First-principles data

When ScB3N4 (Pm) is calculated with r2SCAN (remark: without LO-TO splitting), the highest phonon wavenumber at q = 0 (without LO–TO splitting) is 1202 cm-1.
When Ni6Te3Se (R3) (on the lattice of Pd6Te3Se) is calculated with r2SCAN (remark: without LO-TO splitting), the highest phonon wavenumber at q = 0 (without LO–TO splitting) is 202 cm-1.
When Ga5InP6 (R3, No. 146) is calculated with r2SCAN (remark: without LO-TO splitting), the highest phonon wavenumber at q = 0 (without LO–TO splitting) is 385 cm-1.
When Ga3PAsN (Imm2) is calculated with PET-OMAD-S (machine-learned potential) (remark: without LO-TO splitting), the highest phonon wavenumber at q = 0 (without LO–TO splitting) is 455 cm-1.
When PbSnHg2As4 (I-42m, No. 121) (same cell size and shape as Hg2SnGeAs4) is calculated with PBEsol (remark: without LO-TO splitting), the highest phonon wavenumber at q = 0 (without LO–TO splitting) is 240 cm-1.
When Al2Ga2As3Sb (C2, No. 5) is calculated with PET-OMAD-S (machine-learned potential) (remark: without LO-TO splitting), the highest phonon wavenumber at q = 0 (without LO–TO splitting) is 341 cm-1.
When CuTaO3 (R-3) is calculated with MACE-MPA-0 (machine-learned potential) (remark: without LO-TO splitting), the highest phonon wavenumber at q = 0 (without LO–TO splitting) is 700 cm-1.
When BiSnCu (P6_3mc, No. 186) is calculated with PET-MAD-S 1.6 (machine-learned potential) (remark: without LO-TO splitting), the highest phonon wavenumber at q = 0 (without LO–TO splitting) is 170 cm-1.
When NiAs-type SnCu (P63/mmc) is calculated with optB88-vdW (remark: without LO-TO splitting), the highest phonon wavenumber at q = 0 (without LO–TO splitting) is 199 cm-1.
When YTeH (P6_3/mmc, No. 194) is calculated with LDA (remark: without LO-TO splitting), the highest phonon wavenumber at q = 0 (without LO–TO splitting) is 990 cm-1.
When CaZn2Sn (Fm-3m) is calculated with r2SCAN (remark: without LO-TO splitting), the highest phonon wavenumber at q = 0 (without LO–TO splitting) is 187 cm-1.
When Ge3Si7 (R3m, No. 160) is calculated with Tersoff (force field) (remark: without LO-TO splitting), the highest phonon wavenumber at q = 0 (without LO–TO splitting) is 520 cm-1. Experiment gives Ge3Si7 (alloy, Fd-3m) a highest zone-centre phonon of 499 cm⁻¹ (film, Raman).